Calculated properties

Formula	Space group	Case	Functional	Remark	Result	experiment
ZnCd6S7	R3m, No. 160	-	DFT (r2SCAN)	without LO-TO splitting	highest optical phonon frequency at Γ 325 1/cm	-
Ga2InBAs2P2	Cm, No. 8	-	vdW-DF2	doubtful: it includes the strain energy of another functional's geometry	formation energy -0.05 eV/atom	-
La2BaO4	Fd-3m, No. 227	-	DFT-PBEsol	-	directionally averaged hole effective mass (harmonic mean) 1.298 m_0; VRH shear modulus G 28.18 GPa; Young's modulus (Voigt–Reuss–Hill average) 76.91 GPa; elastic modulus C11 119.2 GPa; elastic modulus C12 82.34 GPa; elastic modulus C44 37.44 GPa	-
LaSrSi2	Cmcm, No. 63	-	DFT (r2SCAN)	-	crystallographic density Dx 4.340 g/cm³; average nearest-neighbor distance 2.831 Å; length of lattice vector a 4.629 Å; cell parameter along the b axis 13.98 Å; lattice parameter c 6.685 Å; average distance from the Sr site to its 6 nearest neighbors 3.315 Å	-
Mg2In2Br5Cl	I4/mmm	-	DFT (r2SCAN)	-	mean electronic dielectric constant ε∞ 4.152; long-wavelength refractive index n∞ averaged over polarisation directions 2.038; birefringence n∥ − n⊥ relative to the optic axis 0.015	-
Ir2ZrCa	P4/mmm, No. 123	-4.5% biaxial strain in the (001) plane	DFT (r2SCAN)	-	lowest optical-branch frequency at the BZ center (negative for an imaginary mode) 87.54 1/cm	-
Mg4S2SeTe	Cm, No. 8	-	TPSSh	-	calculated electronic band gap 2.82 eV	-
SnRb2Br6	I4/m, No. 87	-	DFT-PBEsol	-	crystallographic density Dx 4.245 g/cm³; average nearest-neighbor distance 2.831 Å; length of lattice vector a 7.432 Å; lattice parameter c 10.89 Å; average distance from the Sn site to its 6 nearest neighbors 2.620 Å	-
Ge6STe5	P-3m1	-	optB86b-vdW	doubtful: the gap is so narrow that the bands may be inverted	electron effective mass 0.04 m_0	-
Co2Si	P-62m, No. 189	-	DFT (r2SCAN)	-	formation energy -0.27 eV/atom	Co2Si (Pnma): formation enthalpy -117.2 kJ/mol (298 K)
Bi4SeTe5	C2/m	-	GW (G0W0 from HSE06)	-	calculated electronic band gap 0.69 eV	-
ScInGeAl	P-1	-	HISS	-	V/N 19.1 A^3/atom	-
BaMgZn2Ge2	C2/m	-	DFT (r2SCAN)	-	density of states N(E) averaged over approximately EF ± 0.4 eV 0.175 states/eV per atom; maximum phonon frequency at Γ (simulation cell) 232.8 1/cm	-
AlGaSb2	P21/m, No. 11	-	SCAN	doubtful: it includes the strain energy of another functional's geometry	formation energy -0.07 eV/atom	-
SrTeF6	C2/m, No. 12	-	DFT-PBEsol	doubtful	electron effective mass 1.15 m_0	-
WRu2In	P4/mmm	-	WC	-	formation energy 0.03 eV/atom	-
Cd5SSe3Te	R3m, No. 160	+1.2% uniaxial strain along [11-20]	PET-MAD-S 1.6 (machine-learned potential)	-	strain-induced change in total energy 0.547 meV/atom; uniaxial normal stress (compression negative) 0.510 GPa	-
Cr2PtAu5	I4/mmm	-	PET-OMat-S (machine-learned potential)	-	VRH shear modulus G 31.91 GPa; Young's modulus (Voigt–Reuss–Hill average) 87.78 GPa; elastic modulus C11 157.0 GPa; elastic modulus C12 88.32 GPa; elastic modulus C13 107.9 GPa; elastic modulus C33 134.9 GPa	-
WIn2O6	P-31m, No. 162	-	DFT-PBEsol	doubtful	electron effective mass 0.80 m_0	-
Cd2Zn4SeS5	P1	+3% uniaxial strain along [001]	hybrid DFT (HSE06)	-	calculated lowest direct bandgap 2.532 eV	-
Cu3Au-type InPt3	-	+1.6% biaxial strain in the (111) plane	DFT (r2SCAN)	-	length of lattice vector a 4.037 Å; crystallographic density Dx 17.68 g/cm³; average nearest-neighbor distance 2.825 Å; shortest center-to-vertex distance in the In coordination polyhedron 2.825 Å; maximum distance from In to its first-shell neighbors 2.884 Å; out-of-plane strain ε⊥ for the (111) orientation -1.548 %	unstrained InPt3 (L1_2, Pm-3m): a = 3.992 Å; unstrained InPt3 (yixunite, Pm-3m): density 18.33 g/cm³
SnMg2GeAs4	I-4, No. 82	-	DFT (LDA)	-	directionally averaged hole effective mass (harmonic mean) 0.136 m_0; E_mix (ref. MgGeAs2 and MgSnAs2, both I-42d) 3.129 meV/atom	-
Pd3Te2	R32, No. 155	-	DFT (LDA)	-	calculated electronic band gap 0.00 eV	-
Zn3CdO4	P-43m, No. 215	-	DFT-PBEsol	-	νH 0.392; longitudinal wave velocity of the polycrystalline aggregate 5.371 km s⁻¹; speed of sound (shear waves, polycrystal) 2.267 km s⁻¹; Debye temperature ΘD from the average sound velocity 326.8 K	-
InCrHf2	P4/mmm, No. 123	+2.4% uniaxial strain along [100]	hybrid DFT (HSE06)	-	calculated electronic band gap 0.00 eV	-
InTl2Mo3Hf6	Cmmm, No. 65	-	DFT-PBEsol	-	bulk modulus B 133 GPa	-
RhLaP	P63/mmc, No. 194	-	sX-LDA	doubtful: the average over energy may be far from the value at the Fermi level itself, and can even change the other way	density of states N(E) averaged over approximately EF ± 0.2 eV 0.556 states/eV per atom	-
Sc2C	P-3m1, No. 164	+1% biaxial strain in the (0001) plane	DFT (LDA)	without LO-TO splitting	highest optical phonon frequency at Γ 473 1/cm	-
Au2AgKSe2	C2/m, No. 12	-	hybrid DFT (HSE06)	-	calculated electronic band gap 1.90 eV	-
RbScZnBr4Cl2	C2	-	hybrid DFT (HSE06)	-	calculated electronic band gap 4.38 eV	-
PtSeSO8	Cm, No. 8	-1.6% biaxial strain in the (010) plane	r2SCAN+D3(BJ)	without LO-TO splitting	highest optical phonon frequency at Γ 1352 1/cm	-
gamma′-Co3Ti	-	+1.5% biaxial strain in the (001) plane	SOGGA	-	V/N 11.2 A^3/atom	unstrained Co3Ti (Pm-3m): volume 11.38 Å³/atom (diffraction)